First-principles data

crystal  space group  case  functional  result  measured
Cd2MgSSe2  P-3m1  -  DFT (PBEsol)  volume 20.8 Å³/atom  -
trigonal CdHgZn4S6  P3m1, no. 156  -  r2SCAN meta-GGA  density 4.924 g/cm³; mean distance to the nearest neighbour 2.377 Å; lattice constant a 3.911 Å; lattice constant c 19.52 Å; mean distance from the S site to its 4 nearest neighbours 2.414 Å  -
orthorhombic TaSiC2  Pmm2, no. 25  -  r2SCAN meta-GGA  volume 11.6 Å³/atom  -
cubic NbIr2  Fd-3m, no. 227  -  PBEsol+DMFT  largest lasting moment of a d shell in the paramagnet 0.158 μB; largest instantaneous moment of a d shell 1.757 μB; mass enhancement of the quasiparticles 1.059  -
monoclinic LiSnH  P2_1/m, no. 11  -  r2SCAN meta-GGA  formation energy -0.14 eV/atom  -
C3S8  P-1  at 2 GPa  r2SCAN+D3(BJ)  volume 18.4 Å³/atom  C3S8 (P-1) at ambient pressure: volume = 20.98 Å³/atom (diffraction)
tetragonal Rh3Ni3Ru2Al8  P4/mmm, no. 123  P4/mmm configuration, 67% heteroatomic pairs  DFT-LDA  density of states within about 0.4 eV of the Fermi level 0.380 states/eV per atom  -
LiGaCl4  I-4  at 1 GPa  HSE06 hybrid DFT  volume 25.3 Å³/atom  -